According to LDA, hexagonal TaTiCo₆ [P-6m2] has a density of states within about 0.2 eV of the Fermi level of 1.177 states/eV per atom. At the SCC-DFTB (tight binding) level, 4H-Ag [P63/mmc] shows a density of states within about 0.2 eV of the Fermi level of 0.339 states/eV per atom and a mean Fermi velocity of 11.52 10⁵ m/s. According to LDA+SOC, cubic Laves phase SrPt₂ has a density of states within about 0.2 eV of the Fermi level of 0.677 states/eV per atom. At the r²SCAN level, Y2C [R-3m] (+4.5% biaxial strain in the (0001) plane) shows a density of states within about 0.2 eV of the Fermi level of 0.800 states/eV per atom, a mean Fermi velocity of 1.787 10⁵ m/s, an energy relative to the unstrained cell of 51.70 meV/atom and a mean in-plane stress, positive in tension of 7.472 GPa. At the r²SCAN level, cubic Cu₃Sn [Pm-3m] shows a density of states within about 0.2 eV of the Fermi level of 0.263 states/eV per atom and a mean Fermi velocity of 11.49 10⁵ m/s. According to r²SCAN, fcc platinum has a density of states within about 0.2 eV of the Fermi level of 1.736 states/eV per atom, a mean Fermi velocity of 4.389 10⁵ m/s, a shear modulus (Hill average) of 48.52 GPa, a Young's modulus (Hill average) of 137.4 GPa, an elastic constant C11 of 329.6 GPa and an elastic constant C12 of 245.2 GPa. Experimentally, it has a shear modulus of 64 GPa (approximate, depends on sample preparation), a Young's modulus of 170 GPa (fcc, 293 K), a C11 of 346.7 GPa (fcc, 298 K) and a C12 of 251 GPa (fcc). According to GGA-PBE, NbN [P-62m] has a density of states within about 0.2 eV of the Fermi level of 0.152 states/eV per atom. According to r²SCAN, δ-titanium dihydride has a density of states within about 0.2 eV of the Fermi level of 0.553 states/eV per atom, a mean Fermi velocity of 1.975 10⁵ m/s, a Drude plasma energy (mean over directions) of 2.958 eV and a resistivity times mean free path, ρλ (mean over directions) of 10.82 10⁻¹⁶ Ω m². At the GGA-PBE level, fcc calcium metal [Fm-3m] shows a density of states within about 0.2 eV of the Fermi level of 1.306 states/eV per atom, a mean Fermi velocity of 3.874 10⁵ m/s, a shear modulus (Hill average) of 8.16 GPa, a Young's modulus (Hill average) of 21.18 GPa, an elastic constant C11 of 22.20 GPa and an elastic constant C12 of 15.16 GPa. In the lab, it shows a shear modulus of 7.38 GPa (348 K), a Young's modulus of 19.61 GPa (298 K), a C11 of 22.8 GPa (single crystal) and a C12 of 18.22 GPa (inelastic neutron scattering). At the RPBE level, trigonal RuCu₂Al [P-3m1] shows a density of states within about 0.2 eV of the Fermi level of 0.868 states/eV per atom. At the LDA level, tetragonal Ti₂RuCu [P4/mmm] shows a density of states within about 0.2 eV of the Fermi level of 0.950 states/eV per atom and a mean Fermi velocity of 2.645 10⁵ m/s. According to GGA-PBEsol, hexagonal ordered Sn₀.₅Ge₀.₅ [P6₃mc] has a density of states within about 0.2 eV of the Fermi level of 0.043 states/eV per atom. At the GGA-PBE level, WAlN2 [P3m1] shows a density of states within about 0.2 eV of the Fermi level of 0.673 states/eV per atom and a mean Fermi velocity of 2.412 10⁵ m/s. According to GGA-PBE, tetragonal TiGa₃ [P4/mmm] (keeping the TiAl₃ lattice) has a density of states within about 0.2 eV of the Fermi level of 0.657 states/eV per atom and a mean Fermi velocity of 4.548 10⁵ m/s. According to LDA, tetragonal Ta₂WIr [P4/mmm] has a density of states within about 0.2 eV of the Fermi level of 0.632 states/eV per atom. According to SCAN, alpha-titanium [P6₃/mmc] has a density of states within about 0.2 eV of the Fermi level of 0.916 states/eV per atom and a mean Fermi velocity of 3.024 10⁵ m/s. At the LDA (VWN) level, PtNiSi4 [R-3m] shows a density of states within about 0.2 eV of the Fermi level of 0.326 states/eV per atom. According to TPSS, tetragonal SrPd₂As₂ [I4/mmm] has a density of states within about 0.2 eV of the Fermi level of 0.389 states/eV per atom. At the GGA-PBE level, ZrTiN [P4/nmm] shows a density of states within about 0.2 eV of the Fermi level of 0.812 states/eV per atom. At the GGA-PBE level, CsCl-type ZrRu shows a density of states within about 0.2 eV of the Fermi level of 0.298 states/eV per atom, a mean Fermi velocity of 6.376 10⁵ m/s, a Drude plasma energy (mean over directions) of 4.974 eV and a resistivity times mean free path, ρλ (mean over directions) of 15.62 10⁻¹⁶ Ω m². At the PW91 level, Ti₂AlN MAX phase shows a density of states within about 0.2 eV of the Fermi level of 0.468 states/eV per atom. At the GGA-PBEsol level, tetragonal LaC2 [I4/mmm] (+2.4% biaxial strain in the (001) plane) shows a density of states within about 0.2 eV of the Fermi level of 0.347 states/eV per atom, a mean Fermi velocity of 7.173 10⁵ m/s, a Drude plasma energy (mean over directions) of 5.594 eV, a Drude plasma energy (in the basal plane) of 5.095 eV, a Drude plasma energy (along c) of 6.478 eV and a resistivity times mean free path, ρλ (mean over directions) of 12.68 10⁻¹⁶ Ω m². At the GGA-PBEsol level, rock-salt HfC [Fm-3m] (+0.5% biaxial strain in the (110) plane) shows a density of states within about 0.2 eV of the Fermi level of 0.145 states/eV per atom, a Drude plasma energy (mean over directions) of 3.541 eV, a resistivity times mean free path, ρλ (mean over directions) of 27.04 10⁻¹⁶ Ω m², an energy relative to the unstrained cell of 1.050 meV/atom and a mean in-plane stress, positive in tension of 2.747 GPa. According to BLYP, trigonal WNb₂ [P-3m1] has a density of states within about 0.2 eV of the Fermi level of 0.981 states/eV per atom and a mean Fermi velocity of 4.689 10⁵ m/s. At the GGA-PBE level, MoAl3 [Pm-3m] shows a density of states within about 0.2 eV of the Fermi level of 0.749 states/eV per atom, a mean Fermi velocity of 4.062 10⁵ m/s, a spin polarisation near the Fermi level of 37.22 % and a largest spin moment on one atom of 0.700 μB. According to LDA, trigonal Pb₂ZnSTe₂ [P-3m1] (keeping the Pb₂SnSTe₂ lattice) has a density of states within about 0.2 eV of the Fermi level of 0.021 states/eV per atom. According to LDA, hexagonal LaCu₂ [P6/mmm] (pressurized to 10 GPa) has a density of states within about 0.2 eV of the Fermi level of 0.625 states/eV per atom and a mean Fermi velocity of 5.153 10⁵ m/s. According to revTPSS, bcc barium metal (pressurized to 3 GPa) has a density of states within about 0.2 eV of the Fermi level of 1.282 states/eV per atom and a mean Fermi velocity of 4.132 10⁵ m/s. At the GGA-PBEsol level, fcc iridium (+1.5% isotropic strain within the (001) plane) shows a density of states within about 0.2 eV of the Fermi level of 0.926 states/eV per atom, a mean Fermi velocity of 7.772 10⁵ m/s, a Drude plasma energy (mean over directions) of 10.56 eV, a Drude plasma energy (in the basal plane) of 10.62 eV, a Drude plasma energy (along c) of 10.45 eV and a resistivity times mean free path, ρλ (mean over directions) of 3.709 10⁻¹⁶ Ω m². Experiment gives Ir (Fm-3m) a product of resistivity and mean free path of 3.8 10⁻¹⁶ Ω m² (film, 295 K, by Fuchs' model, Fuchs-Sondheimer fit of resistivity against thickness). At the GGA-PBEsol level, fluorite-type PtAl2 [Fm-3m] (at 4.5 GPa) shows a density of states within about 0.2 eV of the Fermi level of 0.384 states/eV per atom, a mean Fermi velocity of 10.01 10⁵ m/s, a Drude plasma energy (mean over directions) of 8.089 eV and a resistivity times mean free path, ρλ (mean over directions) of 8.042 10⁻¹⁶ Ω m². At the LDA level, cubic SnIn₂ [Fm-3m] (keeping the AuIn₂ lattice) (remark: doubtful) shows a density of states within about 0.2 eV of the Fermi level of 0.193 states/eV per atom and a mean Fermi velocity of 9.245 10⁵ m/s. At the GGA-PBEsol level, rock salt lanthanum monotelluride [Fm-3m] shows a density of states within about 0.2 eV of the Fermi level of 0.694 states/eV per atom, a mean Fermi velocity of 6.364 10⁵ m/s, a Drude plasma energy (mean over directions) of 4.963 eV and a resistivity times mean free path, ρλ (mean over directions) of 13.72 10⁻¹⁶ Ω m².